Simulation summary

We ran SevenNet-l3i5 (machine-learned potential) on AlCuF5 (Immm, orthorhombic) and found that its volume per atom is 11.8 Å³/atom.
When β-quartz silicon(IV) oxide (+1.2% [0001] uniaxial strain) is calculated with MACE-MPA-0 (machine-learned potential), the volume per atom is 14.0 Å³/atom. Experiment gives unstrained SiO2 (P6222) a volume of 13.23 Å³/atom (diffraction).
When Ag2Pt4MoTi (P-4m2, tetragonal) is calculated with r²SCAN, the volume per atom is 15.8 Å³/atom.
We ran PBEsol on CaReF6 (R-3) (-0.8% uniaxial strain along [0001]) (remark: doubtful: the cell may not be fully relaxed) and found that its volume per atom is 17.5 Å³/atom.